Simulation summary

In the lab, BiKSe2 (alloy, Fm-3m) at ambient pressure shows a band gap of 0.84 eV (diffuse reflectance). Calculations on BiKSe2 (space group No. 160) (pressure: 3 GPa) with hybrid DFT (HSE06) yield a computed lowest direct band-gap energy E_dir of 2.079 eV.
Calculations on HfPt3S8 (space group P-3m1) (-3% biaxial strain in the (0001) plane) with DFT-PBEsol yield a computed lowest direct band-gap energy E_dir of 1.062 eV.